DFT results

compound & space group & system & functional & remark & result & experiment \\
\hline
In$_4$PAsSb$_2$ & Pmm2 & - & revPBE & - & computed band gap 0.00 eV & - \\
Al$_5$YN$_6$ & P$\bar{3}$m1 & - & GW (G0W0 from PBE) & - & computed smallest direct gap 2.123 eV & - \\
CrVSc$_2$C$_4$ & Pmmn & - & DFT-PBE & - & volume 10.5 Å³/atom & - \\
AlZn & Pm$\bar{3}$m & - & DFT-PBEsol & doubtful: the cell is unstable against strain in DFT & elastic constant C11 46.44 GPa; elastic constant C12 87.32 GPa; elastic constant C44 22.65 GPa & - \\
wurtzite GaN & P63mc & +1% uniaxial strain along [1-100] & DFT-PBEsol & - & computed band gap 1.84 eV & unstrained GaN (wurtzite, P63mc): band gap 3.5 eV \\
TiZrPb$_2$O$_6$ & Pmm2 & - & DFT (LDA) & doubtful & electron effective mass 1.02 m_e & - \\
AsP$_2$ & C2/m & - & PBE+D3(BJ) & - & formation energy 0.07 eV/atom & - \\
FeCrO$_3$ & R$\bar{3}$ & +2.4% [0001] uniaxial strain, lateral dimensions fixed & MACE-MPA-0 (machine-learned potential) & - & energy relative to the unstrained cell 3.903 meV/atom; uniaxial stress, positive in tension 5.087 GPa & - \\
ordered MoS$_{1.5}$Se$_{0.5}$ & - & atomically thin sheet, biaxial in-plane strain ε = +1% & vdW-DF-cx & doubtful & hole mass (harmonic mean over directions) 0.599 m_e & - \\
Cu$_3$Co & Pmmm & under biaxial strain of +3% in the (001) plane & DFT-PBEsol & - & volume 11.5 Å³/atom & - \\
K$_2$BaS$_2$ & P$\bar{3}$m1 & - & r2SCAN+D3(BJ) & - & lowest optical phonon at the zone centre (negative if imaginary) 86.61 cm⁻¹ & - \\
Sn$_2$Ba$_3$ & P4$_3$2$_1$2 & uniaxial strain ∥ [001]: -1.5% & DFT-r2SCAN & doubtful: the k-points may have missed a band edge, or a crossing of bands & computed band gap 0.68 eV & - \\
ε-InSe & - & under biaxial strain of -0.8% in the (0001) plane & PET-OMAD-S+D3(BJ) (machine-learned potential) & - & energy relative to the unstrained cell 0.921 meV/atom; mean in-plane stress, positive in tension -0.681 GPa & - \\
ordered Sn$_{0.5}$Si$_{0.5}$O$_2$ & R$\bar{3}$m & - & SevenNet-l3i5+D3(BJ) (machine-learned potential) & - & formation energy -1.82 eV/atom & - \\
dhcp Cu & - & - & DFT-PBE & - & density of states within about 0.2 eV of the Fermi level 0.317 states/eV per atom; mean Fermi velocity 10.33 10⁵ m/s & - \\
Hg$_4$Cd$_2$S$_3$Te$_3$ & P3m1 & - & DFT-r2SCAN & doubtful: it includes the strain energy of another functional's geometry & formation energy -0.33 eV/atom & - \\
Ti$_7$C$_3$N$_4$ & I4mm & - & PET-OMat-S (machine-learned potential) & - & volume 9.9 Å³/atom & - \\
Ti2InCN2 & Cm & +2% uniaxial strain along [100], other dimensions held & DFT-PBE & - & mean distance to the nearest neighbour 2.152 Å; shortest distance from C to its first shell of neighbours 2.064 Å; longest distance from C to its first shell of neighbours 2.312 Å & - \\
ordered AlAs$_{0.5}$P$_{0.5}$ & P$\bar{4}$m2 & - & DFT-r2SCAN & - & elastic Debye temperature 471.1 K & - \\
Mn$_2$Sr$_2$O$_5$ & Pbam & (010) in-plane biaxial strain of +1.5%, no out-of-plane cell relaxation & DFT-PBEsol & not the ground state & largest spin moment on one atom 3.455 μB; energy relative to the unstrained cell 4.954 meV/atom; mean in-plane stress, positive in tension 4.300 GPa & Mn2Sr2O5 (Pbam): ordered moment 3.44 μB (for Mn, at 20 K, by neutron diffraction, on a powder) \\
Ti3ReS7Te & P3m1 & - & DFT-PBEsol & - & density of states within about 0.4 eV of the Fermi level 0.636 states/eV per atom; largest spin moment on one atom 0.004 μB & - \\
ordered Ge$_{0.375}$Si$_{0.625}$ & Cmm2 & - & CHGNet 0.3.0 (machine-learned potential) & - & lowest optical phonon at the zone centre (negative if imaginary) 76.50 cm⁻¹ & - \\
Mn2Fe3 & Fmmm & - & optB88-vdW & doubtful: it includes the strain energy of another functional's geometry & formation energy 0.09 eV/atom & - \\
B1 InN & - & under biaxial strain of +1.5% in the (001) plane & RPBE & - & energy relative to the unstrained cell 3.980 meV/atom; mean in-plane stress, positive in tension 3.214 GPa & - \\